Simulation summary

Calculations on the La₂YScO₆(010) surface (space group Cm) (thickness t = 7.5 Å) with DFT-LDA yield an E_vac − E_CBM of 1.52 eV. Calculations on α-WB with SevenNet-0 (machine-learned potential) yield a cell volume per atom of 10.6 Å^3/atom. Experiment gives it a volume of 10.27 Å³/atom (diffraction). With GGA-PBE, we obtain for SnSi₄C₅ (space group Cm) a theoretical maximum bandgap in the neighbourhood of the Fermi energy of 1.005 eV and a theoretical HOMO-LUMO gap of 1.005 eV. With MACE-MPA-0+D3(BJ) (machine-learned potential), we obtain for the Se_{W}× defect (site 2 of 3) in W₃MoS₅Se₃ (space group P3m1) (36-atom supercell, referenced to the pure elements) a ΔE_f of 4.35 eV. Calculations on the As_{Ga}× defect in GaAs (in the arsenic-rich limit, using a cell of 32 atoms) with GGA-PBEsol yield a ΔE_f of 1.43 eV. With revPBE+D3(BJ), we obtain for the NaBiS₂(112̄0) surface (space group R3̄m) (thickness t = 4.1 Å) a VBM depth below vacuum of 4.77 eV. With r²SCAN, we obtain for the V_{Cd}× defect (site 3 of 3) in MgCd₃Zn₂O₆ (space group P3m1) (calculated in a cell of 36 atoms) a mean outward relaxation of the nearest neighbours around the defect of 0.048 Å and a maximum atomic displacement in the host lattice of 0.099 Å. With GGA-PBE, we obtain for a (001) slab of ScS (~8 Å thick, outermost Sc replaced by In) a work function of 4.53 eV. With SevenNet-l3i5 (machine-learned potential), we obtain for the V_{Pd}× defect in orthorhombic PdSe₂ (in the selenium-rich limit, using a cell of 24 atoms) (remark: doubtful: it includes the strain energy of another functional's geometry) a ΔE_f of -0.12 eV. With GGA-PBE, we obtain for the TaWN₂(100) surface (space group Imm2) (thickness t = 7.3 Å) a γ_surf of 2.26 J m⁻². Calculations on MnSbS₂Br (space group C2/m) with GGA-PBE yield a largest atomic spin magnetic moment of 4.523 μB. With MACE-MPA-0 (machine-learned potential), we obtain for a 2D sheet of WVS₄ (space group Pmmn) (1L) (remark: doubtful: it includes the strain energy of another functional's geometry) a cleavage energy of -0.19 J m⁻². Calculations on the N_{O} defect (next to 3 In and 1 Zn) in CdZnIn₄O₈ (space group F4̄3m) (12.5% N-doped) with PBE+U yield a net spin magnetization integrated over the cell of 1 μB and a largest atomic spin magnetic moment of 0.511 μB. With PW91, we obtain for a (110) slab of TaNbC₂ (slab thickness ca. 11 Å, Miller indices {100} in the underlying cubic lattice, W substitution at the outermost Nb positions) (remark: doubtful) an average DOS within approximately ±0.2 eV of the Fermi level of 0.354 states/eV per atom. With DFT-LDA, we obtain for the Zn₃S₂Se(010) surface (space group Cc) (thickness t = 5.7 Å) a mean distance to the closest neighbouring atom of 2.260 Å, a separation of the film's two opposite outermost atomic planes of 4.255 Å and a minimum atomic pair distance r_min of 2.220 Å. Calculations on the V_{Ta}× defect in TaRu₃ (space group Pm3̄m) (calculated in a cell of 32 atoms) with r²SCAN yield an average DOS within approximately ±0.4 eV of the Fermi level of 1.090 states/eV per atom. With GGA-PBEsol, we obtain for the Y₂O₃(001) surface (space group P4̄2₁c) (thickness t = 8.8 Å) a VBM depth below vacuum of 4.06 eV. Calculations on a neutral Ca-on-Mg antisite in CaMgTe2 (space group P3m1) (under +1.2% of biaxial strain in the (0001) plane, 36-atom cell, from the pure elements) with GGA-PBEsol yield a ΔE_f of -1.27 eV. With PBE0+D3(BJ), we obtain for a neutral Zn-on-Hg antisite (site 2 of 2) in CdHg2ZnTe4 (space group I-4) (32-atom cell) a theoretical maximum bandgap in the neighbourhood of the Fermi energy of 1.601 eV and a theoretical HOMO-LUMO gap of 1.601 eV. Calculations on the Hf₃Sb(0001) surface (space group P6₃/mmc) (thickness t = 5.2 Å) with DFT-LDA yield an average DOS within approximately ±0.2 eV of the Fermi level of 1.138 states/eV per atom. With GGA-PBEsol, we obtain for the WMo₆(112̄0) surface (space group R3̄) (thickness t = 11.7 Å) an average DOS within approximately ±0.2 eV of the Fermi level of 0.725 states/eV per atom. With PBE+D3(BJ), we obtain for CdCl2 (space group R-3m) an E_f of -1.20 eV per atom. In the lab, it shows a formation enthalpy of -389 kJ/mol (298 K). Calculations on Ga₆AsN₅ (space group P31m) with GGA-PBE yield an effective mass of electrons of 0.13 m₀. With r²SCAN, we obtain for the Li₂GaAlO₄(010) surface (space group C2/m) (thickness t = 7.2 Å) (remark: doubtful: it includes the strain energy of another functional's geometry) a γ_surf of 1.98 J m⁻².